First-principles data

Compound; Symmetry; measured; Method; Result
ZnSiN2; R3m; -; SevenNet-l3i5+D3(BJ) (machine-learned potential); "single-crystal elastic constant C44 70.03 GPa; Poisson's ratio (Voigt–Reuss–Hill average) 0.310; longitudinal acoustic velocity (polycrystalline average) 8.033 km s⁻¹; transverse elastic wave velocity in the polycrystal 4.216 km s⁻¹; Debye temperature from elastic constants 641.6 K"
rocksalt CaO; Fm3̄m; smallest direct gap = 6.88 eV (NaCl structure, 2 K, at X); PBEsol; computed E_g^dir 3.899 eV
NaLi2F3; Immm; -; PW91; hole effective mass m_h* harmonically averaged over directions 2.321 m0
Li₃As; P6₃/mmc; volume = 16.27 Å³/atom (diffraction); PET-OMat-S (machine-learned potential); volume per atom 16 Å³/atom